- calcium fluoride in No. 136: PBE frequency of the lowest Γ-point optical mode (negative values denote imaginary frequencies) 58.59 cm^-1, mean electronic dielectric constant ε_∞ 2.075, n_∞ (orientational average) 1.441, birefringence (n_e − n_o) 0.035; vs expt.: CaF2 (Fm-3m): refractive index 1.434 (average index), size of the birefringence 0.0025 (evaporated film, from columnar microstructure, optic axis normal to film); CaF2 (fluorite, Fm-3m): electronic permittivity 2.05 (300 K, FT-IR reflectivity and transmittance with Lorentz fit)
- InB2P3 in P3m1: PET-MAD-S 1.6 (machine-learned potential) frequency of the lowest Γ-point optical mode (negative values denote imaginary frequencies) 32.92 cm^-1
- zinc-blende indium phosphide in No. 216, -1% axial strain in the [110] direction: PBE frequency of the lowest Γ-point optical mode (negative values denote imaginary frequencies) 290.7 cm^-1
- GaIn2As3 in No. 44: PBEsol+D3 frequency of the lowest Γ-point optical mode (negative values denote imaginary frequencies) 49.21 cm^-1
- ordered Mg0.5Zn0.5O in No. 115: LDA (remark: doubtful) frequency of the lowest Γ-point optical mode (negative values denote imaginary frequencies) 196.6 cm^-1
- tetragonal lead titanate, +2.4% (001) biaxial strain, out-of-plane dimension fixed: PBEsol frequency of the lowest Γ-point optical mode (negative values denote imaginary frequencies) 76.81 cm^-1, mean electronic dielectric constant ε_∞ 6.982, n_∞ (orientational average) 2.642, birefringence (n_e − n_o) -0.100; vs expt.: unstrained PbTiO3 (P4mm): electronic permittivity 6.25, refractive index 2.668 (ceramic, at 633 nm, 300 K, ellipsometry)
- ZrS2, sheet, on the lattice of TaS2: PBEsol frequency of the lowest Γ-point optical mode (negative values denote imaginary frequencies) 143.5 cm^-1
- molybdenum ditelluride, isolated sheet, uniaxial strain of +1.6% in the sheet plane, transverse to the shortest primitive vector, no Poisson relaxation: LDA frequency of the lowest Γ-point optical mode (negative values denote imaginary frequencies) 119.2 cm^-1